Computed values

Task: estimate the GFN1-xTB (tight binding) result for SiSn [P3m1].
Answer: B0 64 GPa

Q: What does vdW-DF-cx give for rock-salt titanium nitride?
A: The B0 is 290 GPa.
Measurements on it find a bulk modulus of 318 GPa (rock-salt).

Task: estimate the MACE-MPA-0+D3(BJ) (machine-learned potential) result for ZnPb3O4 [P4mm].
Answer: B0 36 GPa

Task: estimate the PET-OMat-S (machine-learned potential) result for AuGa2 [Fm-3m].
Answer: B0 82 GPa

Task: estimate the PBE result for In3P2As [I-4m2].
Answer: B0 55 GPa

Q: What does SevenNet-0 (machine-learned potential) give for Sr4RhTaO8 [C2/m]?
A: The B0 is 115 GPa.

Task: estimate the RPBE result for diindium pentatelluride [I4/m].
Answer: B0 7 GPa

Task: estimate the r2SCAN result for rock-salt hafnium nitride.
Answer: B0 283 GPa
As measured, it has a bulk modulus of 306 GPa (rock salt).

Q: What does SevenNet-0 (machine-learned potential) give for zinc germanium nitride [R3m]?
A: The B0 is 156 GPa.

Task: estimate the PBE result for silver [Fm-3m].
Answer: B0 92 GPa
When it is measured, the bulk modulus is 100 GPa (fcc, commercial purity).

Task: estimate the PBE result for Li2PbIn [P4/mmm].
Answer: B0 30 GPa

Q: What does PBEsol give for fluorite-type strontium bromide?
A: The B0 is 32 GPa.

Q: What does SevenNet-l3i5 (machine-learned potential) give for SnGeC14 [P-4m2]?
A: The B0 is 248 GPa.

Task: estimate the PBEsol result for In3PAs2 [I-4m2].
Answer: B0 59 GPa

Q: What does PBEsol give for AuLi3 [Pm-3m]?
A: The B0 is 37 GPa.

Task: estimate the PBE result for simple cubic bismuth.
Answer: B0 47 GPa
In experiments on Bi (R-3m), the bulk modulus is 34.2 GPa (at 4.2 K, from ultrasonic wave velocities, on a single crystal).